1. monoclinic In₃Ga₃Se₄Te₂ (space group Cm, #8), ultrathin sheet, 1 layer: DFT-LDA (remark: doubtful) ionisation energy 5.87 eV
2. rock salt strontium telluride (space group Fm3̄m, #225), (1 1 0)-oriented surface, 11.7 Å film: DFT (PBEsol) calculated Eg 1.31 eV; vs measured: bulk SrTe (Fm-3m): smallest direct gap 3.6 eV (optical spectroscopy)
3. triclinic Si₈CGe₇ (space group P1, #1), neutral vacancy on the Si sublattice (V(Si)) (site 3 of 4), 32-atom cell, from the pure elements: r2SCAN meta-GGA formation enthalpy 2.88 eV
4. rutile tungsten dioxide (space group P4₂/mnm, #136), (1 1 0)-oriented surface, 14.0 Å film: DFT (PBE) (remark: doubtful: it includes the strain energy of another functional's geometry) specific surface energy 1.52 J/m2
5. monoclinic SiO₂ (silicon dioxide) (space group Cc, #9): DFT-LDA calculated Eg 5.35 eV; vs measured: SiO2 (phase not stated): band gap 9.0 eV (300 K)
6. tetragonal BeTa₂ (space group I4/mcm, #140), neutral vacancy on the Be sublattice (V(Be)), 24-atom cell: DFT (PBEsol) mean outward NN displacement Δr around the defect 0.015 Å, largest host-atom relaxation distance 0.143 Å
7. fluorite-type Al₂Cu, (1 1 1)-oriented surface, 6.6 Å film: DFT (PBEsol) mean density of states in a window of roughly ±0.2 eV centred on EF 0.546 states/eV per atom
8. tetragonal RuCuAl₄ (space group P4/nmm, #129), (1 0 0)-oriented surface, 6.2 Å film: PBE+rVV10L workfunction 4.38 eV
9. trigonal PbGeSi₄ (space group P3m1, #156), (112̄0)-oriented surface, 4.1 Å film: DFT (PBE) mean NN distance 2.419 Å, extent of the slab's atomic coordinates along the surface normal 3.350 Å, separation of the closest pair of atoms 2.307 Å
10. orthorhombic Ta₅WC₆ (space group Cmmm, #65), (0 1 0)-oriented surface, 6.7 Å film: DFT (PBE) workfunction 3.52 eV
11. B2 nickel monoaluminide: DFT (PBE) mean density of states in a window of roughly ±0.2 eV centred on EF 0.415 states/eV per atom, mean Fermi velocity ⟨vF⟩ 6.978 10⁵ m/s
12. GeSnPCl (space group R3m), (11-20) surface, 7.8 Å film: PET-OMAD-S (machine-learned potential) specific surface energy 0.38 J/m2
13. Ga6Te5S, sheet: DFT (PBE) mean NN distance 2.546 Å, separation of the outermost nuclei along the surface normal 5.133 Å, cell parameter a 7.006 Å, mean bond length at the S site for 3-fold coordination 2.411 Å, mean bond length at the Te site for 3-fold coordination 2.696 Å
14. tetragonal MgTe₃ (space group P4̄2₁m, #113), (1 0 0)-oriented surface, 7.8 Å film: r2SCAN meta-GGA (remark: doubtful: the cells may differ in a second way, such as a distortion that only some of them made, so their differences needn't come from the stated change) electron affinity 5.05 eV
15. orthorhombic HfZrC₂ (space group Pmmn, #59): DFT (PBEsol) mean density of states in a window of roughly ±0.2 eV centred on EF 0.145 states/eV per atom
16. 4H-zinc(II) sulfide, Bi incorporated on the Zn sublattice (Bi(Zn)) (site 1 of 2), 1 in 16: DFT-LDA (remark: doubtful: the moment doesn't fit the electron count, so bands are partly filled on this k-mesh) total magnetic moment per cell 0.882 μ_B, maximum local spin moment 0.428 μ_B
17. orthorhombic HfTiZr₂O₈ (space group C222, #21), neutral vacancy on the O sublattice (V(O)) (next to 1 Hf, 1 Ti and 1 Zr), 36-atom cell: r2SCAN meta-GGA calculated width of the largest electronic gap close to EF 3.015 eV, calculated HOMO-LUMO energy gap ΔEHL 0.498 eV
18. diamond-cubic Ge (space group Fd-3m), (001) surface, 18.7 Å film, hydrogen-capped: MACE-MPA-0 (machine-learned potential) surface energy γ relative to the bulk crystal and gas-phase H₂ 0.563 J/m2
19. trigonal HfO₂ (hafnium dioxide) (space group P3̄m1, #164), ultrathin sheet, 1 layer: DFT-LDA ionisation energy 8.24 eV
20. hexagonal SrIn₂As₂ (space group P6₃/mmc, #194): DFT (PBE) cell parameter a 4.309 Å, c 18.31 Å, density 5.270 g/cc, mean NN distance 2.838 Å, separation of the closest pair of atoms 2.752 Å; vs measured: a = 4.222, c = 18.11 Å (hexagonal EuIn2P2 type, single crystal, 200 K, single-crystal X-ray diffraction)
21. rock-salt PbTe (space group Fm-3m), (001) surface, 16.4 Å film: HSE06 hybrid DFT calculated minimum direct energy gap 1.307 eV; vs measured: bulk PbTe (rocksalt, Fm-3m): smallest direct gap 0.32 eV (300 K)
22. hexagonal TaN (tantalum mononitride) (space group P6̄m2, #187), W incorporated on the Ta sublattice (W(Ta)), under -2.4% of biaxial strain in the (0001) plane, 1 in 18: DFT (PBE) mean density of states in a window of roughly ±0.4 eV centred on EF 0.072 states/eV per atom
23. CoNiSi4 (space group C2/m), (100) surface, 6.2 Å film: DFT-LDA (remark: doubtful) mean density of states in a window of roughly ±0.2 eV centred on EF 0.245 states/eV per atom
24. VMo2ReS8, sheet: PET-OMat-S (machine-learned potential) (remark: doubtful) enthalpy of mixing from the two-dimensional end members Mo₃ReS₈ and V₃ReS₈ of the same structure type -21.25 meV per atom
25. Ga3AlP4 (space group Pmm2), neutral Al vacancy, 32-atom cell: DFT (PBEsol) mean outward NN displacement Δr around the defect -0.148 Å, largest host-atom relaxation distance 0.159 Å
26. monoclinic Sr₃P₄ (space group Cc, #9), S incorporated on the P sublattice (S(P)) (8-fold site), 1 in 16: r2SCAN meta-GGA total magnetic moment per cell 0.998 μ_B, maximum local spin moment 0.184 μ_B
27. YNi5 (space group P6/mmm): DFT (PBE) cell parameter a 4.888 Å, c 3.961 Å; vs measured: a = 4.893, c = 3.975 Å (hexagonal)
28. monoclinic Al₃GaP₄ (space group Cm, #8), (0 1 0)-oriented surface, 3.9 Å film: PBE0@PBE calculated Eg 3.64 eV
29. wurtzite CdTe (space group P63mc), (10-10) surface, 8.1 Å film: WC (remark: doubtful: it includes the strain energy of another functional's geometry) specific surface energy 0.22 J/m2
30. CrO₂ (chromium dioxide), slab model of the (001) surface, about 7 Å thick, with Se for the outermost O: DFT (PBEsol) mean density of states in a window of roughly ±0.2 eV centred on EF 0.516 states/eV per atom, spin polarisation in the vicinity of the Fermi level 79.74 %, maximum local spin moment 2.630 μ_B
31. orthorhombic RhCoNi₃ (space group Imm2, #44): DFT (PBE) (remark: doubtful: it includes the strain energy of another functional's geometry) E_mix (ref. RhCo₄ and RhNi₄, both Immm) -8.255 meV per atom
32. orthorhombic WMoN₂ (space group Imm2, #44), (1 0 0)-oriented surface, 8.6 Å film: r2SCAN meta-GGA (remark: doubtful: it includes the strain energy of another functional's geometry) specific surface energy 1.97 J/m2